DFT results

Q: What does CHGNet 0.3.0 (machine-learned potential) give for WNb<sub>6</sub>TaC<sub>4</sub> in P3m1 (under biaxial strain of +0.5% in the (0001) plane)?
A: The volume is 14.1 Å³ per atom.

Task: estimate the HSE06 hybrid DFT result for Sn<sub>2</sub>BiNi<sub>4</sub>Sb in I4/mmm.
Answer: volume 18.1 Å³ per atom

Task: estimate the GLLB-SC result for BiHgSrNa in F-43m (under biaxial strain of -1.5% in the (001) plane).
Answer: mean electron effective mass 0.20 electron masses

Task: estimate the r²SCAN+D3(BJ) result for Cu<sub>5</sub>AuAg<sub>2</sub> in Amm2.
Answer: formation energy 0.06 eV per atom

Q: What does DFT (PBEsol) give for Zr<sub>2</sub>SnSrO<sub>6</sub> in R3 (remark: doubtful)?
A: The mean electron effective mass is 1.87 electron masses.

Q: What does SCAN give for WV3O8 in P2/m?
A: The net magnetic moment is 0.35 μB per atom.

Q: What does r2SCAN meta-GGA give for AlPt<sub>3</sub> in Pm-3m (under biaxial strain of +2% in the (111) plane)?
A: The volume is 15.1 Å³ per atom.

Q: What does CHGNet 0.3.0 (machine-learned potential) give for wurtzite ZnS in P63mc (-3% biaxial strain in the (11-20) plane)?
A: The lowest optical phonon at the zone centre (negative if imaginary) is 82.22 cm⁻¹.

Q: What does OFR2 give for Mo<sub>4</sub>TaSc in C2/m?
A: The density of states within about 0.2 eV of the Fermi level is 0.754 states/eV per atom.

Task: estimate the MACE-MPA-0+D3(BJ) (machine-learned potential) result for carbon dioxide in Pbcn (at 6 gigapascals).
Answer: volume 12.1 Å³ per atom
As measured, CO2 (Pa-3) at ambient pressure has a volume of 14.82 Å³/atom (150 K, diffraction).

Task: estimate the GFN1-xTB (tight binding) result for ordered W<sub>0.5</sub>Mo<sub>0.5</sub>S<sub>0.5</sub>Se<sub>1.5</sub> in P2<sub>1</sub>/m (at 1.5 gigapascals).
Answer: hole mass (harmonic mean over directions) 0.787 m_e

Q: What does DFT (PBEsol) give for TiCo5 in F-43m (remark: doubtful)?
A: The density of states within about 0.2 eV of the Fermi level is 1.226 states/eV per atom, the spin polarisation near the Fermi level is -65.78 %, the shear modulus (Hill average) is 98.21 GPa, the Young's modulus (Hill average) is 254.9 GPa, the elastic constant C11 is 318.2 GPa and the elastic constant C12 is 155.8 GPa.

Task: estimate the N12-SX result for LiScZr2O6 in R3.
Answer: volume 11.9 Å³ per atom

Task: estimate the r²SCAN-L result for PtPdFe<sub>4</sub>B<sub>4</sub> in P4/m (treated as non-magnetic).
Answer: volume 9.4 Å³ per atom

Q: What does r²SCAN+rVV10 give for TiMo3S2Te6 in P3m1?
A: The volume is 24.0 Å³ per atom.

Q: What does r2SCAN meta-GGA give for D03 AlCu<sub>3</sub>?
A: The lattice constant a is 5.784 Å, the density is 7.469 g/cm³, the mean distance to the nearest neighbour is 2.505 Å, the shortest distance from Al to its first shell of neighbours is 2.505 Å and the longest distance from Al to its first shell of neighbours is 2.505 Å.
In experiments on it, a = 5.84 Å (β1, unstable phase, about 300 C).